- B2 MgRh: SCAN DOS within ~0.2 eV of EF 0.485 states/eV per atom
- ordered Ga0.75Al0.25P0.5Sb0.5 (space group Amm2, orthorhombic): DFT-PBE Voigt–Reuss–Hill shear modulus 36.79 GPa, aggregate Young's modulus Y (VRH) 91.36 GPa, νH 0.241, HV (empirical estimate) 5.556 GPa, polycrystalline longitudinal sound velocity 4.915 km/s, polycrystalline transverse sound velocity 2.869 km/s
- WNb2Ta2B5 (space group R-3m, rhombohedral): PW91 calculated energy gap 0.00 eV
- Al4Ni2PtRu (space group R-3m, rhombohedral): DFT (LDA) DOS within ~0.2 eV of EF 0.571 states/eV per atom
- cubic lead hafnium oxide (space group Pm-3m, cubic), under 3 GPa pressure: DFT-PBE calculated Eg^dir 2.447 eV; vs experiment: PbHfO3 (perovskite, Pbam) at ambient pressure: band gap = 3.4 eV (optical measurement)
- CaBaZr2O6 (space group P4/mmm): PW91 calculated Eg^dir 3.492 eV
- ordered Ga0.4Al0.6P0.4As0.6 (space group R3m, rhombohedral): MACE-MPA-0+D3(BJ) (machine-learned potential) second-order elastic constant C44 34.11 GPa
- MoSi (space group P213, cubic), biaxial ε∥ = +2.4%, (110) plane: DFT-PBE cell volume per atom 15.0 Å3/atom
- Co2NiSi6 (space group Cmmm): DFT (LDA) (remark: doubtful: it includes the strain energy of another functional's geometry) energy per atom referenced to the I4/mmm atomic arrangement -3.060 meV atom⁻¹
- ordered GeS0.125Se0.875 (space group Pm, monoclinic), biaxial ε∥ = -1.2%, (001) plane: r2SCAN+rVV10 calculated energy gap 0.66 eV
- Co2Si (dicobalt silicide) (space group P63/mmc, hexagonal): DFT (LDA) DOS within ~0.2 eV of EF 0.877 states/eV per atom
- BiCsSeTe (space group Pmm2, orthorhombic): DFT (LDA) calculated energy gap 0.15 eV
- NaSi (sodium monosilicide) (space group C2/c, monoclinic): SevenNet-l3i5+D3(BJ) (machine-learned potential) cell volume per atom 21.6 Å3/atom; vs experiment: volume = 24.23 Å³/atom (293 K, diffraction)
- VNbS5 (space group Pmn21, orthorhombic): DFT-r2SCAN (remark: doubtful: it relaxed to a cell whose proportions differ from the given one's by over 8%) orientationally averaged effective hole mass (harmonic average) 1.129 m_0
- Ti3CN2 (space group P-3m1, trigonal): MACE-MPA-0 (machine-learned potential) bulk modulus B0 273 GPa
- xenotime YPO4 (space group I41/amd): DFT-r2SCAN cell volume per atom 12.0 Å3/atom; vs experiment: volume = 11.94 Å³/atom (diffraction)
- open-framework elemental silicon (Si24): PET-OMat-S (machine-learned potential) polycrystalline transverse sound velocity 4.622 km/s, Debye characteristic temperature from elastic data 545.0 K; vs experiment: Si (Fd-3m): transverse speed of sound = 5.34 km/s; Si (cubic, Fd-3m): Debye temperature = 645 K (single crystal)
- GeTe (germanium(II) telluride) (space group P63/mmc, hexagonal): HSE06@PBE calculated energy gap 0.55 eV; vs experiment: GeTe (amorphous): optical gap = 0.7 eV (amorphous)
- ordered Hf0.25Zr0.25Ti0.5N (space group Cmmm, orthorhombic), biaxial ε∥ = +4.5%, (001) plane: PET-OMAD-S (machine-learned potential) cell volume per atom 11.2 Å3/atom
- Cr3Ta2CN4 (space group Amm2, orthorhombic): PET-OMat-S (machine-learned potential) (remark: without LO-TO splitting) highest phonon wavenumber at q = 0 (without LO–TO splitting) 725 cm-1
- Cu2WS4 (copper tungsten sulfide) (space group P-42m, tetragonal), biaxial ε∥ = +3%, (001) plane: PBE+D3(BJ) softest optical mode frequency at q = 0 (negative if unstable) 92.05 cm-1, mean clamped-ion dielectric constant 6.229
- CrNi2Ba5O10 (space group I4/mmm, tetragonal): DFT-r2SCAN total magnetic moment per atom 0.24 μB per atom
- ordered W0.5Mo0.5SSe (space group Pm, monoclinic): GFN1-xTB (tight binding) effective mass of electrons 0.85 m_0
- ordered NiGe0.25Si0.75 (space group R3, rhombohedral): DFT-PBE ρ 6.785 g/cm3, average nearest-neighbour interatomic distance 2.384 Å, cell length a 6.436 Å, lattice parameter c 8.016 Å, average distance from the Ni site to its 13 nearest neighbors 2.621 Å